When MoW2Ta2 [I4mm] is calculated with DFT-PBE, the cell volume per atom is 16.7 Å³ per atom. We ran DFT-PBEsol on TaFePbSnO6 [F-43m] (remark: not the ground state) and found that its cell volume per atom is 12.6 Å³ per atom. When TiHfN [Pmn2_1] is calculated with PW91, the cell volume per atom is 14.1 Å³ per atom. When ordered Al0.5In0.25Ga0.25Te0.5Se0.5 [C2] is calculated with MACE-MPA-0 (machine-learned potential), the cell volume per atom is 29.6 Å³ per atom. When YRbS2 [R-3m] is calculated with MACE-MPA-0 (machine-learned potential), the cell volume per atom is 27.9 Å³ per atom. As measured, it has a volume of 26.95 Å³/atom (302 K, diffraction). We ran DFT (LDA) on ZrCdS3 [R-3c] and found that its cell volume per atom is 21.4 Å³ per atom. We ran DFT-PBEsol on alpha-WSi2 and found that its cell volume per atom is 13.4 Å³ per atom. As measured, it has a volume of 13.48 Å³/atom (diffraction). When Cs2PbCdBr3Cl3 [Pmmm] is calculated with DFT-PBEsol, the cell volume per atom is 34.3 Å³ per atom.